Calculated properties

[HSE12s] Ti-Ni-Ag compound TiNiAg (I4mm) (remark: without LO-TO splitting): highest Γ-point phonon frequency = 265 cm⁻¹
[r²SCAN] Ir-Cd compound IrCd2 (Fm-3m): single-crystal elastic constant C44 = 25.10 GPa, νH = 0.389, speed of sound (longitudinal, polycrystalline) = 3.559 km/s, transverse sound velocity vt of the polycrystalline aggregate = 1.516 km/s, θD from elastic constants = 184.3 K
[HISS] SrRhNi (Imma): volume per atom = 18 Å³ per atom
[r²SCAN] Na3VS3Se (R3m): computed electronic band gap = 2.1 eV
[MACE-MPA-0+D3(BJ) (machine-learned potential)] 2-MnP4 (P-1), -2% biaxial strain in the (010) plane: total energy per atom referenced to zero strain = 13.82 meV/atom, average in-plane stress (tensile positive) = -8.083 GPa
[optB86b-vdW] Nb-Ru compound NbRu7 (P-6m2): near-Fermi-level density of states (DOS, window half-width ≈ 0.2 eV) = 0.886 states/eV per atom
[r²SCAN] Sn7C (tin carbide) (P-43m): density ρ = 5.884 g/cm3, mean nearest-neighbour (NN) spacing = 2.507 angstrom, a = 6.196 angstrom, mean bond length at the C site for 4-fold coordination = 2.315 angstrom, mean bond length at the Sn site for 4-fold coordination = 2.754 angstrom
[rSCAN] PbSi3 (P3m1), on the lattice of SnSi3: computed electronic band gap = 0.0 eV
[r²SCAN] LaSH (P63/mmc): single-crystal elastic constant C33 = 131.9 GPa, single-crystal elastic constant C44 = 54.23 GPa, νH = 0.225, speed of sound (longitudinal, polycrystalline) = 5.468 km/s, transverse sound velocity vt of the polycrystalline aggregate = 3.258 km/s, θD from elastic constants = 408.6 K
[r²SCAN] Ba3SiSeS3O (R3m): conduction-band effective mass = 0.71 m₀
[HSE06] t-LaVO4, under 1.5 GPa: computed electronic band gap = 4.6 eV [measured: LaVO4 (monoclinic monazite, P21/c) at ambient pressure: band gap = 3.4 eV (powder, 300 K, diffuse reflectance)]
[rVV10] Cd2Al2Se3Te2 (P-3m1) (remark: without LO-TO splitting): highest Γ-point phonon frequency = 424 cm⁻¹
[LDA] NiO (nickel oxide) (R-3m), under uniaxial strain of -3% in the [1-100] direction: magnetic moment = 0.0 μ_B/atom
[PBEsol+DMFT] AlVO4 (aluminum vanadium oxide) (P2/c), under 3 GPa: computed electronic band gap = 2.2 eV
[OFR2] Li-Pd-Cu compound LiPd2Cu9 (P-3m1): heat of formation = -0.1 eV atom⁻¹
[HSE12s] CsCl-type CoSi (Pm-3m), +0.5% uniaxial strain along [001] (remark: without LO-TO splitting): highest Γ-point phonon frequency = 275 cm⁻¹ [measured: unstrained CoSi (P213): highest zone-centre phonon = 420 cm⁻¹ (single crystal, infrared reflectivity)]
[HSE06] Al3Ga2Sb2As3 (Cm) (remark: without LO-TO splitting): highest Γ-point phonon frequency = 358 cm⁻¹
[r2SCAN+D4] CdZn2O3 (cadmium zinc oxide) (P63mc) (remark: doubtful: it includes the strain energy of another functional's geometry): heat of formation = -1.5 eV atom⁻¹
[HSE06] SnPb4SeTe4 (C2/m), under uniaxial strain of -1% in the [001] direction: longest Sn–neighbour distance in the first coordination sphere = 3.174 angstrom, average lateral strain = 0.347 %
[rigid-ion Morse (force field)] TiSi2O6 (C2): volume per atom = 14 Å³ per atom
[GGA-PBEsol] Ni3In (P63/mmc), -1.6% uniaxial strain along [1-100]: magnetic moment = 0.1 μ_B/atom
[HSE06] In3AlP2Sb2 (Cm): computed lowest direct bandgap = 0.814 eV, harmonic mean of the directional hole effective masses = 0.147 m₀
[LDA] Mo2S2SeTe (Cm), +2% biaxial strain in the (100) plane: computed electronic band gap = 0.4 eV
[HSE06] Sc-Zr-Ru-Pt compound ScZrRuPt (F-43m): volume per atom = 17 Å³ per atom
[HSE06] Co2B (cobalt boride) (I4/mcm), +0.8% isotropic strain within the (001) plane: frequency of the lowest Γ-point optical mode (negative values denote imaginary frequencies) = -605.6 cm⁻¹
[GGA-PBEsol] zinc-blende BN, under uniaxial strain of -1% in the [001] direction: volume per atom = 6 Å³ per atom [measured: unstrained BN (F-43m): volume = 5.91 Å³/atom (diffraction)]
[GGA-PBEsol] MgCu2SiSe4 (Pmn21) (remark: doubtful): mean electronic dielectric constant ε∞ = 8.397, static refractive index n(0) averaged over directions = 2.898
[HSE06] PbH4O2BrCl (Cm): computed electronic band gap = 4.5 eV
[r²SCAN] monoclinic ZrMo2O8 (C2/c), under uniaxial strain of -2.4% in the [010] direction: total energy per atom referenced to zero strain = 1.522 meV/atom, applied uniaxial stress (σ > 0 for tension) = -1.563 GPa
[GGA-PBEsol] Cs2NaInH6 (Fm-3m), at 1.5 GPa: frequency of the lowest Γ-point optical mode (negative values denote imaginary frequencies) = 81.60 cm⁻¹, mean electronic dielectric constant ε∞ = 4.257, static refractive index n(0) averaged over directions = 2.063, birefringence Δn (ne − no) = 0.000
[HSE06] BaGeAs2O8 (C2/m), biaxially strained by -3% in the (001) plane, cell otherwise fixed: computed electronic band gap = 5.3 eV
[r2SCAN+SOC] Ge3Si2C (P3m1), +2.4% biaxial strain in the (11-20) plane: volume per atom = 19 Å³ per atom